Within LDA, a (100)-oriented FeCo<sub>2</sub>Pd<sub>2</sub> surface (C2/m) (d<sub>slab</sub> = 10.9 Å) is found to have a mean density of states in a window of roughly ±0.2 eV centred on E<sub>F</sub> of 1.087 states/eV per atom, a near-E<sub>F</sub> spin polarization of -71.26 % and a maximum atom-resolved spin moment of 2.893 Bohr magnetons. Within r2SCAN, PbSb2O6-type CaSb<sub>2</sub>O<sub>6</sub> is found to have a volume of 13.4 A^3/atom. In the lab, CaSb2O6 (P-31m) shows a volume of 13.27 Å³/atom (294 K, diffraction). GaAl<sub>3</sub>N<sub>3</sub>P (P3m1) was studied in r2SCAN, where its mean density of states in a window of roughly ±0.2 eV centred on E<sub>F</sub> equals 0.051 states/eV per atom. Within PBEsol, a (10-10)-oriented hexagonal InGaO<sub>3</sub> surface (P6<sub>3</sub>/mmc) (d<sub>slab</sub> = 11.4 Å) is found to have a specific surface energy of 1.11 J m⁻². Within revPBE, a (0001)-oriented alpha-Ga<sub>2</sub>O<sub>3</sub> surface (R-3c) (d<sub>slab</sub> = 4.5 Å) is found to have an ionization potential (IP) of 6.04 eV. a (11-20)-oriented ordered AlAs<sub>0.5</sub>Sb<sub>0.5</sub> surface (R3m) (d<sub>slab</sub> = 10.5 Å) was studied in PBEsol, where its mean distance to the closest neighbouring atom equals 2.501 Å, its slab thickness d between the centres of the outermost atoms equals 9.241 Å and its minimum distance between any two atoms equals 2.428 Å. rock-salt ZnO was studied in HSE06@PBE, where its calculated bandgap equals 2.42 eV. In the lab, ZnO (P63mc) shows a band gap of 3.2 eV (bulk). Within PBE, TiNbSi<sub>2</sub> (Immm) is found to have a volume of 15.3 A^3/atom. HfB<sub>2</sub> (Cmmm) was studied in PBE, where its mean density of states in a window of roughly ±0.4 eV centred on E<sub>F</sub> equals 0.091 states/eV per atom. BN (P-6m2) was studied in rev-vdW-DF2 (remark: doubtful), where its harmonic mean of the directional hole effective masses equals 0.932 mₑ. The (100) surface of AlNO4 (P21) (11.6 Å film) was studied in PBEsol, where its specific surface energy equals -0.54 J m⁻². The (11-20) surface of Mg2CdZnO4 (R3m) (7.8 Å film) was studied in vdW-DF, where its CBM depth below vacuum equals 4.20 eV. Within r2SCAN, a N-for-O substitution (6-fold site) in Sr<sub>2</sub>GaTaO<sub>6</sub> (I4/m) (sublattice concentration 1/24) is found to have a calculated widest band gap in the vicinity of the Fermi level of 3.699 eV and a calculated HOMO-LUMO gap of 0.000 eV. A neutral Al vacancy (site 2 of 2) in Ga2AlSb3 (Pm) (24-atom cell, from the pure elements) was studied in WC (remark: doubtful: it includes the strain energy of another functional's geometry), where its defect formation energy equals 2.07 eV. Na<sub>2</sub>Sb<sub>2</sub>Te<sub>3</sub>Se (Pm) was studied in PBE0@PBE, where its calculated bandgap equals 1.77 eV. In<sub>2</sub>Ga<sub>2</sub>SSe<sub>3</sub> (P3m1) was studied in PBE+D3(BJ), where its calculated widest band gap in the vicinity of the Fermi level equals 0.582 eV and its calculated HOMO-LUMO gap equals 0.582 eV. Within LDA, a (010)-oriented Li<sub>3</sub>AlGa<sub>2</sub>S<sub>3</sub>Se<sub>3</sub> surface (Cm) (d<sub>slab</sub> = 11.0 Å) is found to have a CBM depth below vacuum of 3.93 eV. Within LDA, Hf<sub>2</sub>TiSnO<sub>8</sub> (P2) (remark: doubtful) is found to have a CBM effective mass of 1.12 mₑ. Within PBE, As substituting for P (next to 2 Mo and 4 W) in TaWMo2P4 (Pmm2) (under -0.8% of biaxial strain in the (001) plane (on the ordered crystal's own axes), 6.25% As) is found to have a cell parameter a of 3.201 Å, a unit cell dimension b of 3.234 Å, a cell parameter along the c axis of 11.47 Å, a mean dopant-site bond length (CN = 6) of 2.531 Å and a relative change in volume per atom of 0.491 %. Within PET-OMAD-S (machine-learned potential), a (110)-oriented Heusler Ru<sub>2</sub>TiSn surface (Fm-3m) (d<sub>slab</sub> = 8.8 Å) is found to have a specific surface energy of 2.17 J m⁻². The (100) surface of GeSi3O8 (Cmmm) (9.1 Å film) was studied in PBEsol (remark: doubtful: it includes the strain energy of another functional's geometry), where its specific surface energy equals 1.37 J m⁻². Within PBE0@PBE, a (110)-oriented zinc-blende Si<sub>0.5</sub>Ge<sub>0.5</sub> surface (5.9-Å-thick slab passivated with hydrogen) is found to have a calculated direct gap E<sub>g</sub>,dir of 2.821 eV. Within r2SCAN, Ta2NbWO8 (Pmmm) is found to have a mean density of states in a window of roughly ±0.4 eV centred on E<sub>F</sub> of 0.398 states/eV per atom. PbCdSeS (I-4m2) was studied in LDA, where its mass per unit volume equals 7.664 g/cm3, its mean distance to the closest neighbouring atom equals 2.795 Å, its cell parameter a equals 5.725 Å, its cell parameter along the c axis equals 11.39 Å, its average distance from S to its 6 nearest neighbors equals 2.833 Å and its average distance from Se to its 6 nearest neighbors equals 2.883 Å.